Within PBEsol, SnCoCuAg (No. 25) is found to have a formation energy of 0.07 eV per atom.
GeSnC (No. 156) was studied in r2SCAN, where its formation energy equals 1.51 eV per atom.
ferroelectric NbLiO3 was studied in LDA, where its formation energy equals -2.92 eV per atom. Measurements on it find a formation enthalpy of -1342 kJ/mol (rhombohedral, powder, 298 K, oxide melt solution calorimetry with thermochemical cycle).
Ga2Se3 (No. 178) was studied in vdW-DF-cx (remark: doubtful: it includes the strain energy of another functional's geometry), where its formation energy equals -0.56 eV per atom. In the lab, Ga2Se3 (phase not stated) shows a formation enthalpy of -405.85 kJ/mol (298 K).
Within PBE+D3, HgCd4S5 (No. 156) (ordered, space group P3m1, 10% unlike pairs) (remark: doubtful: it includes the strain energy of another functional's geometry) is found to have a formation energy of -0.60 eV per atom.
Within PBEsol, RhSr4SbO8 (No. 12) is found to have a formation energy of -2.24 eV per atom.
ZrHfSi2 (No. 65) was studied in PBEsol (remark: doubtful: it includes the strain energy of another functional's geometry), where its formation energy equals -0.58 eV per atom.
InBiN2 (No. 123) was studied in PET-MAD-S 1.6 (machine-learned potential), where its formation energy equals 0.50 eV per atom.
Ge5C7 (Pmm2) was studied in PBEsol, where its formation energy equals 0.83 eV per atom.
ScB2N3 (No. 156) was studied in WC (remark: doubtful: it includes the strain energy of another functional's geometry), where its formation energy equals -0.69 eV per atom.
ReMo2ZrS8 (No. 156) was studied in r2SCAN (remark: doubtful: it includes the strain energy of another functional's geometry), where its formation energy equals -0.90 eV per atom.
WGa3 (I4/mmm) was studied in PBEsol, where its formation energy equals 0.10 eV per atom.
Within SevenNet-l3i5+D3(BJ) (machine-learned potential), ZrSiO4 (No. 3) is found to have a formation energy of -2.94 eV per atom. In experiments on ZrSiO4 (zircon, I41/amd), the formation enthalpy is -2035.5 kJ/mol, or -3.5161 eV/atom (298 K, drop solution calorimetry).
Tl2HgC2 (No. 164) was studied in LDA (remark: doubtful: it includes the strain energy of another functional's geometry), where its formation energy equals 1.65 eV per atom.
Hg2SrSi2 (No. 44) was studied in PBE, where its formation energy equals -0.11 eV per atom.
Within PBEsol, In2CO (No. 166) is found to have a formation energy of 0.04 eV per atom.
Within PET-OMat-S (machine-learned potential), Zr5Ta3Si8 (No. 25) is found to have a formation energy of -0.42 eV per atom.
Within PBEsol, AgSi3 (No. 187) is found to have a formation energy of 0.36 eV per atom.
Within PBEsol, Ag4Sb4Se7S (No. 160) is found to have a formation energy of -0.18 eV per atom.
RbLi2BaSe4 (I4mm) was studied in LDA, where its formation energy equals -1.24 eV per atom.
stannite InZn2CuSe4 was studied in LDA, where its formation energy equals -0.55 eV per atom.
Within MACE-MPA-0 (machine-learned potential), HfZrS4 (R-3m) is found to have a formation energy of -1.34 eV per atom.
Within r2SCAN, BiTiPb2O6 (No. 225) (remark: doubtful: it includes the strain energy of another functional's geometry) is found to have a formation energy of -1.76 eV per atom.
AlMoN2 (P-3m1) was studied in PET-OMat-S (machine-learned potential), where its formation energy equals -0.76 eV per atom.